DFT results

CsI5La2 in I4/mcm, no. 140 by r²SCAN+rVV10 => energy above competing phases 26 meV/atom
B2Rh3U in P6/mmm, no. 191 by PBE => density 11.90 g/cm³, energy above competing phases 17 meV/atom, cohesive energy 6.52 eV/atom, states at Fermi level 1.08 per eV per atom
KAgZn2F6 in P4/mmm by r2SCAN => energy of formation -2.42 eV/atom
Ga3Ni5 in Pbam, no. 55, nonmagnetic calculation by r2SCAN => density 9.08 g/cm³, cohesive energy 4.33 eV/atom, states at Fermi level 0.528 per eV per atom
RbCaCl3 in R-3c by r²SCAN+rVV10 => volume 29.7 Å³/atom
AgTi in P4/nmm, no. 129 by r2SCAN => volume 17.3 Å³/atom; vs measured: AgTi (P4/mmm): volume 17.17 Å³/atom (diffraction)
ScTe2Ti5 in P-4m2, no. 115 by PBE => energy of formation -0.30 eV/atom
magnesium dichloride in Pnma, no. 62 by PBE => net moment 0.00 μB/atom
Fe3RuSi4 in Cmmm by r2SCAN => density 7.32 g/cm³, energy above competing phases 60 meV/atom, cohesive energy 5.19 eV/atom, states at Fermi level 0.08 per eV per atom
Gd4AsP2 in C2/c by r2SCAN => net moment 0.00 μB/atom
calcium lanthanum sulfide in I-42d, no. 122 by r²SCAN+rVV10 => density 4.55 g/cm³, energy above competing phases 6 meV/atom, cohesive energy 5.80 eV/atom; vs measured: CaLa2S4 (Th3P4 type, I-43d): density 4.48 g/cm³ (direct density measurement)
Mg3Nb4O13 in P-1, no. 2, nonmagnetic calculation by r2SCAN => density 4.31 g/cm³, cohesive energy 6.26 eV/atom
Cs3F5Fe in C2/m, no. 12 by r²SCAN+U => net moment 0.00 μB/atom
MnRb2Se2 in Ibam, no. 72 by HSE06 => calculated band gap 2.99 eV
Pd2SrZn2 in I4/mmm, no. 139 by r²SCAN+rVV10 => net moment 0.00 μB/atom
LiSe2Y in P3m1, no. 156 by HSE06 => calculated band gap 2.98 eV
Fe5O7F in Cm by r²SCAN+U => calculated band gap 1.80 eV
SiTaV in P-62m, no. 189 by r2SCAN => bulk modulus 208 GPa
LuAP in R-3, no. 148, compare: mixture by PBEsol => volume in PBEsol 11.16 Å³ per atom, formation energy in PBEsol -3.345 eV per atom
BaTiO3 in P41 by r2SCAN => electronic permittivity 5.28, lowest optical vibration at Γ 77 cm⁻¹, highest vibration at Γ, with the longitudinal shift 739 cm⁻¹; vs measured: BaTiO3 (P4mm): electronic permittivity 5.76 (approximate, square of visible refractive index 2.4)
CoO6SbSr2 in P4/m, no. 83 by r2SCAN => volume 12.4 Å³/atom
CsCu2F7 in Cmmm, no. 65 by r2SCAN => density 4.56 g/cm³, energy above competing phases 10 meV/atom, cohesive energy 3.44 eV/atom
Ni3S2 in R32 by PBEsol => net moment 0.00 μB/atom
Ba3Mn2Ni4As6 in I4/mmm by r2SCAN => net moment 0.00 μB/atom